Formula	Symmetry	System	Functional	Remark	Result	experimental value
IrPdGeSi	Pm	-	DFT-r2SCAN	-	density of electronic states g(E) within roughly 0.2 eV on either side of the Fermi level 0.181 states/eV per atom	-
KCrP2O7	C2	-	DFT-HSE06	-	largest on-site spin moment 2.877 Bohr magnetons	-
W2Ni3Si Laves phase	-	-0.5% [0001] uniaxial strain	SevenNet-l3i5 (machine-learned potential)	-	elastic strain energy 0.275 meV/atom; uniaxial stress (+ tensile, − compressive) -1.455 GPa	-
YCrGe2	Cmcm	-	PET-OMat-S (machine-learned potential)	without LO-TO splitting	highest-frequency Γ mode without LO–TO splitting 309 1/cm	-
intermetallic Li2IrCd	F-43m	cell parameters taken from Li2IrGa	DFT-PBEsol	-	density of electronic states g(E) within roughly 0.2 eV on either side of the Fermi level 0.284 states/eV per atom; average Fermi velocity 6.317 10⁵ m/s	-
zinc mercury bromide (ZnHgBr4)	-	nanosheet	DFT-PBE	-	EA 4.77 eV	-
GeTe	-	sheet, +2% biaxial strain in its plane	HSE06@PBE	-	calculated energy gap 1.34 eV	-
Tl2Al	I4/mmm	-	DFT-PBE	-	density of electronic states g(E) within roughly 0.2 eV on either side of the Fermi level 0.381 states/eV per atom	-
ZrTiO4 (zirconium titanate)	P-3m1	-	PBE+D3(BJ)	-	atomic volume 12.8 A^3/atom	-
CuPt-ordered InAlP2	-	-3.6% (0001) biaxial strain, out-of-plane dimension fixed	DFT-PBEsol	-	harmonic average of the effective mass of holes over crystal directions 0.272 m_0; elastic strain energy 36.80 meV/atom; average of the two in-plane principal stresses (tension taken as positive) -7.690 GPa	-
Si (silicon)	C2/m	+2.4% [100] uniaxial strain	PET-MAD-S 1.6 (machine-learned potential)	without LO-TO splitting	highest-frequency Γ mode without LO–TO splitting 529 1/cm	unstrained Si (Fd-3m): highest zone-centre phonon = 523 cm⁻¹ (298 K, Raman scattering)
intermetallic YNi4Al	P-6m2	+2% (10-10) biaxial strain, out-of-plane dimension fixed	DFT-PBE	-	density of electronic states g(E) within roughly 0.2 eV on either side of the Fermi level 0.736 states/eV per atom; elastic strain energy 10.60 meV/atom; average of the two in-plane principal stresses (tension taken as positive) 5.802 GPa	-
intermetallic CoPtSn4	P4/mmm	-	DFT-PBE	doubtful: it includes the strain energy of another functional's geometry	formation enthalpy -0.22 eV/atom	-
thallium titanium selenide (TlTi5Se8)	C2/m	external pressure of 3 GPa	DFT-PBE	-	density of electronic states g(E) within roughly 0.4 eV on either side of the Fermi level 0.674 states/eV per atom	-
hexagonal GST-147	-	-1% (0001) biaxial strain	HSE06@PBE	doubtful: the step to a band edge, which was taken from another method's bands, may not hold here	calculated energy gap 0.28 eV	GeSb4Te7 (amorphous): optical gap = 0.5 eV (film, optical transmission)
SnSi2O6	C222	external pressure of 4 GPa	HSE06@PBE	-	calculated energy gap 5.13 eV	-
calcium zinc oxide (CaZn2O3)	P3m1	-	SevenNet-0 (machine-learned potential)	-	formation enthalpy -1.87 eV/atom	-
CO2 (carbon dioxide)	C2	-	DFT-PBEsol	-	atomic volume 9.2 A^3/atom	CO2 (Pa-3): volume = 14.82 Å³/atom (150 K, diffraction)
intermetallic Ni3Pt	R-3m	-	PET-OMat-S (machine-learned potential)	-	atomic volume 12.3 A^3/atom	-
intermetallic TaNbV3Mn	R3m	-	DFT-PBE	-	unit-cell parameter a 5.043 Å; c-axis length 12.00 Å; density ρ 9.081 g/cc; ⟨dNN⟩ 2.610 Å	-
IrWO5	Amm2	+2% uniaxial strain along [010]	DFT-PBE	-	density of electronic states g(E) within roughly 0.2 eV on either side of the Fermi level 0.266 states/eV per atom	-
intermetallic Li2RhGa	F-43m	-3% (001) biaxial strain	PET-OMat-S (machine-learned potential)	-	elastic strain energy 5.359 meV/atom; average of the two in-plane principal stresses (tension taken as positive) -1.990 GPa	-
intermetallic Pt2CoNi2Al5	C2/m	-	WC	-	calculated energy gap 0.00 eV	-
MgCl2 (magnesium chloride)	Pnnm	-	DFT-PBEsol	-	atomic volume 21.4 A^3/atom	MgCl2 (P-3m1): volume = 22.68 Å³/atom (diffraction)